Simulation summary

| Formula | Space group | Theory | Remark | Result | observed |
|---|---|---|---|---|---|
| KGdF4 | #62 | DFT-r2SCAN | - | calculated lowest direct bandgap 6.37 eV | - |
| Fe3Al2Si3O12 | #9 | DFT-HSE06 | - | calculated lowest direct bandgap 3.91 eV | - |
| cotunnite-type calcium fluoride | - | DFT-HSE06 | - | calculated lowest direct bandgap 10.02 eV; calculated band gap with SOC 10.01 eV | CaF2 (Fm-3m): smallest direct gap 12.1 eV (far-UV reflectance), band gap 11.8 eV (indirect) |
| C14H6K2O18Tb2 | #2 | DFT-HSE06 | 4f levels left out | calculated lowest direct bandgap 4.53 eV | - |
| CsNaGa2Cl8 | #148 | DFT-HSE06 | - | calculated lowest direct bandgap 6.13 eV; calculated band gap with SOC 6.09 eV | - |
| KPaBr5 | #15 | DFT-HSE06 | - | calculated lowest direct bandgap 3.23 eV | - |
| YSb5O12 | #166 | DFT-r2SCAN | - | calculated lowest direct bandgap 4.11 eV; calculated band gap with SOC 3.89 eV | - |
| SrZr(PO4)2 | P-1 | GW (G0W0@r2SCAN) | - | calculated lowest direct bandgap 7.54 eV; quasiparticle renormalization factor Z at the VBM 0.79; QP renormalization factor Z_CBM 0.82; calculated band gap with SOC 7.46 eV; calculated smallest direct gap including spin–orbit coupling (SOC) 7.54 eV | - |
| Rb5Au2OCl | #71 | r2SCAN+rVV10 | - | calculated lowest direct bandgap 1.02 eV; calculated band gap with SOC 0.95 eV | - |
| nickel hexacyanoplatinate | #225 | DFT-HSE06 | - | calculated lowest direct bandgap 6.13 eV; calculated band gap with SOC 6.07 eV | - |
| HfCoAs | #216 | DFT-r2SCAN | - | calculated lowest direct bandgap 2.02 eV; calculated band gap with SOC 1.47 eV | - |
| BaAu2O2 | #141 | DFT-HSE06 | - | calculated lowest direct bandgap 2.62 eV; calculated band gap with SOC 2.08 eV; calculated smallest direct gap including spin–orbit coupling (SOC) 2.08 eV | - |
| CuGa2O(SeO3)3 | #53 | DFT-HSE06 | - | calculated lowest direct bandgap 3.40 eV | - |
| inverse spinel nickel manganite | #74 | DFT-HSE06 | - | calculated lowest direct bandgap 1.75 eV | - |
| ZnCm2(SO4)2(TeO3)2 | #2 | DFT-HSE06 | - | calculated lowest direct bandgap 5.94 eV; calculated band gap with SOC 5.17 eV | - |
| PdZrF6 | #148 | DFT-r2SCAN | - | calculated lowest direct bandgap 2.59 eV | - |
| RbNbTeO6 | #74 | DFT-HSE06 | - | calculated lowest direct bandgap 4.41 eV; calculated band gap with SOC 4.09 eV; calculated smallest direct gap including spin–orbit coupling (SOC) 4.41 eV | - |
| Fr2MnS2 | #72 | r2SCAN+rVV10 | - | calculated lowest direct bandgap 2.34 eV; calculated band gap with SOC 2.22 eV | - |
| TlCaI3 | Cmcm | DFT-HSE06 | - | calculated lowest direct bandgap 4.23 eV; calculated band gap with SOC 3.68 eV; calculated smallest direct gap including spin–orbit coupling (SOC) 3.78 eV | - |
| MoO2F2 | Pmc21 | r2SCAN+rVV10 | - | calculated lowest direct bandgap 3.62 eV | - |
| UI2F | #160 | DFT-HSE06 | - | calculated lowest direct bandgap 2.03 eV | - |
| Rb2Np3O8(TeO3)2 | #2 | r2SCAN+U | - | calculated lowest direct bandgap 1.91 eV; calculated band gap with SOC 1.54 eV | - |
| BaGeSe3 | C2/m | DFT-HSE06 | - | calculated lowest direct bandgap 2.15 eV; calculated band gap with SOC 2.10 eV | - |
| RbAl3P6O20 | C2221 | DFT-HSE06 | - | calculated lowest direct bandgap 7.57 eV; calculated band gap with SOC 7.55 eV | - |
| CaSb2O4 | #12 | DFT-HSE06 | - | calculated lowest direct bandgap 4.02 eV; calculated band gap with SOC 3.66 eV; calculated smallest direct gap including spin–orbit coupling (SOC) 4.01 eV | - |
| CsTlCu2I4 | #23 | DFT-HSE06 | - | calculated lowest direct bandgap 3.85 eV; calculated band gap with SOC 3.07 eV; calculated smallest direct gap including spin–orbit coupling (SOC) 3.14 eV | - |
| Nd4PdO7 | #2 | DFT-HSE06 | 4f levels left out | calculated lowest direct bandgap 2.77 eV | - |
| NiP2O7 | #148 | DFT-HSE06 | - | calculated lowest direct bandgap 2.75 eV; calculated band gap with SOC 2.62 eV | - |
| Tl3U2TiSe6 | #12 | DFT-HSE06 | - | calculated lowest direct bandgap 0.48 eV | - |
| K2HgPu3O12 | #12 | DFT-HSE06 | - | calculated lowest direct bandgap 2.74 eV | - |
| BaAl4O7 | #62 | DFT-HSE06 | - | calculated lowest direct bandgap 6.13 eV; calculated band gap with SOC 6.03 eV | - |
| CuMg(SeO3)2 | C2/m | r2SCAN+U | - | calculated lowest direct bandgap 2.19 eV | - |